First-principles data

Formula  Symmetry  Case  Functional  Remark  top zone-centre optical mode [cm^-1]  experiment
BaGe$_3$S$_4$  Cmmm, orthorhombic  -  PBEsol  without LO-TO splitting  278  -
HfPd$_3$Si$_5$  Imm2, orthorhombic  -  MACE-MPA-0 (machine-learned potential)  without LO-TO splitting  295  -
Ta4InC2As  P-6m2  -  HSE06  without LO-TO splitting  667  -
CdSbSe$_2$Cl  C2/m, monoclinic  -  MACE-MPA-0 (machine-learned potential)  without LO-TO splitting  206  -
Rh$_4$Zn$_3$Bi  I4/mmm, tetragonal  -  PET-MAD-S 1.6 (machine-learned potential)  without LO-TO splitting  212  -
In$_3$Al$_2$P$_2$As$_3$  Imm2, orthorhombic  -  PET-MAD-S 1.6+D3(BJ) (machine-learned potential)  without LO-TO splitting  404  -
BaLa2Se3  P-3m1  -  PET-OMat-S (machine-learned potential)  without LO-TO splitting  170  -
Sb$_7$O$_5$F$_{11}$  C2, monoclinic  -  SevenNet-l3i5 (machine-learned potential)  without LO-TO splitting  604  -
C4Te6  P21/c  -  rVV10  without LO-TO splitting  1379  -
NbCoNiAl  F$\bar{4}$3m, cubic  -  PBEsol  without LO-TO splitting  314  -
Ag$_6$AlSn$_3$  Cm, monoclinic  -  PET-OMAD-S (machine-learned potential)  without LO-TO splitting  239  -
Mn$_3$HgS$_2$Se$_2$  R3m, rhombohedral  -  SevenNet-0 (machine-learned potential)  without LO-TO splitting  275  -
MoIn2SbO8  Cmmm  -  PET-OMat-S (machine-learned potential)  without LO-TO splitting  715  -
C4H8N2Te4  C2/m  -  rVV10  without LO-TO splitting  3110  -
yttrium oxytelluride  I4/mmm, tetragonal  biaxially strained by +1% in the (110) plane  r²SCAN  without LO-TO splitting  519  -
MgBeCd$_2$Te$_4$  P3m1, trigonal  -  PBEsol  without LO-TO splitting  453  -
NiWAs2  P63/mmc  -  HSE06  without LO-TO splitting  279  -
Cu2AlBO4  I-4  -  SevenNet-l3i5 (machine-learned potential)  without LO-TO splitting  853  -
Li$_5$PO  P4/mmm, tetragonal  -  PBEsol  without LO-TO splitting  588  -
silicon carbide  P3m1, trigonal  -  r²SCAN  without LO-TO splitting  944  SiC (3-layer polytype, F-43m): highest zone-centre phonon = 795 cm⁻¹ (Raman)
IrMn$_8$  I4/mmm, tetragonal  -  SevenNet-l3i5 (machine-learned potential)  not the ground state; without LO-TO splitting  353  -
AuBGeS4  I-4  -  r²SCAN  without LO-TO splitting  636  -
CrWF6  R-3  -  PET-OMat-S (machine-learned potential)  without LO-TO splitting  572  -
C$_4$H$_3$Cl$_2$NS  P2$_1$/c, monoclinic  -  rVV10  without LO-TO splitting  3147  -